- Pt1 S4 Sn1 in P3m1, #156: PET-OMAD-S+D3(BJ) (machine-learned potential) (remark: doubtful: it relaxed to a cell whose proportions differ from the given one's by over 8%) volume 18.9 Å³ per atom
- hexagonal ZnTe in P6_3mc, #186: optB88-vdW volume 30.0 Å³ per atom [observed: volume = 27.59 Å³/atom (diffraction)]
- Co4 Cu1 Mn1 Sn2 in P4/mmm, #123, biaxial ε∥ = +1.5%, (001) plane: hybrid DFT (HSE06) (remark: doubtful: it relaxed to a cell whose proportions differ from the given one's by over 8%) calculated band gap 0.00 eV
- Ru4NiGe5 in C2/m: DFT (r2SCAN) lowest optical phonon at the zone centre (negative if imaginary) 79.28 cm⁻¹
- Au1 Cs1 F4 in P4/mmm, #123: DFT-PBEsol volume 19.8 Å³ per atom
- Bi1 Eu2 Sb2 in Immm, #71, at 0.5 gigapascals: DFT-PBEsol longest distance from Eu to its first shell of neighbours 3.349 Å, change in volume -1.000 %
- Ag3 F3 O3 Te1 in R3, #146, lattice parameters set to Ag3SeO3F3 values: DFT (r2SCAN) (remark: doubtful) calculated band gap 0.28 eV
- Ca1 Ge1 Se4 Sn1 Sr1 in P-1, #2: PET-OMAD-S (machine-learned potential) volume 26.4 Å³ per atom